Task: estimate the r2SCAN+rVV10 result for LuY5Cu6Ge6 (R3) (no spin).
Answer: cell volume per atom 18.5 Å³/atom

Task: estimate the r2SCAN result for AgAlO2 (P31m).
Answer: cell volume per atom 15.0 Å³/atom
Measurements on AgAlO2 (P63/mmc) find a volume of 11.09 Å³/atom (diffraction).

Q: What does r2SCAN+rVV10 give for Ag2SnTe3 (P-3m1)?
A: The cell volume per atom is 26.2 Å³/atom.

Q: What does r2SCAN+U give for Na2CrReO6 (P2_1/c)?
A: The cell volume per atom is 10.7 Å³/atom.

Task: estimate the r2SCAN result for Ir4GaAl2 (I4/mmm).
Answer: cell volume per atom 13.7 Å³/atom

Q: What does r2SCAN give for Sc5C2 (R-3m)?
A: The cell volume per atom is 19.2 Å³/atom.

Task: estimate the r2SCAN result for InTiN2 (Pna2_1).
Answer: cell volume per atom 14.2 Å³/atom

Q: What does r2SCAN give for BaGa2GeTe5 (Pc)?
A: The cell volume per atom is 34.6 Å³/atom.

Task: estimate the r2SCAN+U result for Ti2NbO5 (Pc).
Answer: cell volume per atom 10.9 Å³/atom

Task: estimate the r2SCAN+rVV10 result for CSb3 (Pmma).
Answer: cell volume per atom 28.4 Å³/atom

Q: What does PBEsol give for Nb4Si (R-3)?
A: The cell volume per atom is 16.5 Å³/atom.

Q: What does r2SCAN give for BeCo2O4 (Fd-3m)?
A: The cell volume per atom is 8.1 Å³/atom.

Task: estimate the r2SCAN+U result for Sr4NiO5 (C2/m).
Answer: cell volume per atom 15.4 Å³/atom

Q: What does r2SCAN give for ScWCu2C (I4/mmm)?
A: The cell volume per atom is 13.3 Å³/atom.

Q: What does r2SCAN give for L21 Ru2FeSn?
A: The cell volume per atom is 14.8 Å³/atom.
As measured, it has a volume of 14.91 Å³/atom (diffraction).

Q: What does HSE06 give for pyrochlore Ca2Os2O7?
A: The cell volume per atom is 12.2 Å³/atom.
When Ca2Os2O7 (Imma) is measured, the volume is 12.22 Å³/atom (diffraction).

Task: estimate the r2SCAN+rVV10 result for SiSO4 (P2_1).
Answer: cell volume per atom 15.7 Å³/atom

Task: estimate the r2SCAN result for Cu2Be2GeO5 (P21/m).
Answer: cell volume per atom 9.1 Å³/atom

Task: estimate the r2SCAN+rVV10 result for Ti3AlP4 (P3m1).
Answer: cell volume per atom 16.6 Å³/atom

Task: estimate the r2SCAN+rVV10 result for Be4AlC2N (P6_3mc).
Answer: cell volume per atom 7.7 Å³/atom

Q: What does r2SCAN+rVV10 give for Mg3Rh2Sb4 (R-3m)?
A: The cell volume per atom is 22.7 Å³/atom.

Q: What does r2SCAN give for CoPSe (P2_13)?
A: The cell volume per atom is 14.5 Å³/atom.

Q: What does r2SCAN+rVV10 give for Sc2SnSe5 (C2/m)?
A: The cell volume per atom is 25.4 Å³/atom.

Task: estimate the r2SCAN+U result for Sr2LaAlO5 (P2_1/m) (no spin).
Answer: cell volume per atom 13.8 Å³/atom

Task: estimate the r2SCAN+rVV10 result for NiAu2As2 (P-1).
Answer: cell volume per atom 16.7 Å³/atom

Task: estimate the r2SCAN+rVV10 result for NiGa2Sb3 (Pm).
Answer: cell volume per atom 24.4 Å³/atom

Task: estimate the r2SCAN result for Zn5Fe5GaGeS16 (P1).
Answer: cell volume per atom 21.4 Å³/atom

Q: What does r2SCAN give for Lu2MoO5 (C2/m)?
A: The cell volume per atom is 12.6 Å³/atom.

Q: What does r2SCAN+U give for MgPdV2O6 (Amm2)?
A: The cell volume per atom is 14.8 Å³/atom.

Task: estimate the r2SCAN+U result for Ni2WO6 (P3).
Answer: cell volume per atom 13.1 Å³/atom

Q: What does r2SCAN give for monoclinic MoO2?
A: The cell volume per atom is 10.9 Å³/atom.
As measured, MoO2 (P21/c) has a volume of 10.83 Å³/atom (diffraction).

Task: estimate the r2SCAN result for La2TiAu4O2 (I4/mmm).
Answer: cell volume per atom 18.5 Å³/atom